Simulation summary

We ran DFT-PBEsol on trigonal Al3PAsSb in P3m1 and found that its formation energy from the elements is -0.3 eV atom⁻¹.
When monoclinic HfSbTe4 in C2/m is calculated with MACE-MPA-0 (machine-learned potential) (remark: doubtful: it includes the strain energy of another functional's geometry), the formation energy from the elements is -0.5 eV atom⁻¹.
We ran DFT (LDA) on cubic MoC in Fm-3m and found that its average DOS within approximately ±0.2 eV of the Fermi level is 0.660 states/eV per atom and its mean Fermi velocity ⟨v_F⟩ is 5.651 10⁵ m/s.
When rhombohedral MoTiCSi in R3m (external pressure of 1.5 GPa) is calculated with TPSS, the theoretical band gap is 0.0 eV.
We ran DFT-r2SCAN on orthorhombic CaCrO4 in Imma and found that its formation energy from the elements is -2.4 eV atom⁻¹. Experiment gives CaCrO4 (I41/amd) a formation enthalpy of -1379.1 kJ/mol (single crystal, 298 K).
When triclinic Bi2SnTeSe4 in P1 is calculated with evGW0@r²SCAN, the theoretical direct band gap is 1.505 eV.
We ran SCAN+rVV10 on tetragonal SrMgZnSi2 in P42/mmc and found that its average DOS within approximately ±0.4 eV of the Fermi level is 0.266 states/eV per atom.
We ran r²SCAN+SOC on cubic SnHg3S4 in P-43m (+2% biaxial strain in (001), no Poisson relaxation) (remark: doubtful) and found that its hole conductivity effective mass (directional harmonic mean) is 0.997 m_e.
When B2 MnNi in Pm-3m is calculated with DFT (LDA), the average DOS within approximately ±0.2 eV of the Fermi level is 0.827 states/eV per atom, the mean Fermi velocity ⟨v_F⟩ is 3.437 10⁵ m/s, the spin polarization near E_F is -58.03 % and the largest on-site spin moment is 3.262 μB.
When PbCd4S3Se2 in I4mm is calculated with r²SCAN-L (remark: doubtful: it includes the strain energy of another functional's geometry), the formation energy from the elements is -0.6 eV atom⁻¹.
We ran DFT-PBEsol on Hf2Zr2CN3 in P3m1 (at 3 GPa) and found that its average DOS within approximately ±0.2 eV of the Fermi level is 0.256 states/eV per atom.
When FeCo2Ga in P4/mmm is calculated with DFT-r2SCAN, the formation energy from the elements is -0.2 eV atom⁻¹. In the lab, FeCo2Ga (Fm-3m) shows a formation enthalpy of -103 kJ/mol (give or take 0.027, at 298 K, by direct synthesis calorimetry).
We ran r²SCAN+D3(BJ) on In3GaSe3S in R3m (+2.4% shear strain between [11-20] and [0001]) and found that its electron effective mass is 0.13 m_e.
We ran vdW-DF-C09 on triclinic Au5InS4 in P-1 (remark: doubtful: the gap is so narrow that the bands may be crossed or inverted) and found that its theoretical direct band gap is 0.236 eV.
We ran DFT-PBEsol on β-Si3N4 in P63/m (-0.8% uniaxial strain along [0001]) and found that its cell parameter a is 7.639 Å, its cell parameter along the c axis is 2.887 Å, its mass per unit volume is 3.193 g/cm3, its mean nearest-neighbor separation is 1.734 Å, its distance from nitrogen to the closest atom in its first coordination shell is 1.734 Å and its longest N bond length in the first coordination shell is 1.741 Å. When unstrained Si3N4 (β, P63/m) is measured, a = 7.586, c = 2.902 Å and the density is 3170 kg/m³.
When tetragonal PdCoIn4 in P4/mmm is calculated with DFT-r2SCAN, the volume per atom is 21 Å³/atom.
When monoclinic RuCo2Ni in Cm is calculated with DFT-PBEsol, the volume per atom is 11 Å³/atom.
When monoclinic Sc2FeRu3C2P2 in Cm (under biaxial strain of -0.8% in the (100) plane) is calculated with DFT-PBEsol, the volume per atom is 13 Å³/atom.
We ran TPSS on cubic Cs2AgBiBr6 in Fm-3m (under biaxial strain of +2% in the (111) plane) and found that its volume per atom is 38 Å³/atom.
We ran optB88-vdW on tetragonal CH4P2O in P-421m (external pressure of 3 GPa) and found that its electron effective mass is 1.04 m_e.
When tetragonal Fe4CoPt3 in P4/mmm is calculated with EAM (force field), the volume per atom is 12 Å³/atom.
We ran SevenNet-l3i5 (machine-learned potential) on FeAl in Pm-3m (+1.6% biaxial strain in the (111) plane) and found that its strain energy is 7.847 meV atom⁻¹ and its average in-plane stress (tensile positive) is 6.492 GPa.
When hexagonal YPd2Zn3 in P6/mmm is calculated with DFT-PBEsol, the C33 is 214.1 GPa, the C44 is 47.62 GPa, the Poisson's ratio ν_H in the Hill approximation is 0.325, the polycrystalline P-wave velocity is 4.720 km/s, the transverse elastic wave velocity in the polycrystal is 2.404 km/s and the θ_D^el is 314.6 K.
We ran HSE06+D3(BJ) on CaAsS3 in R-3 (on the lattice of CaPS3) and found that its theoretical band gap is 3.0 eV.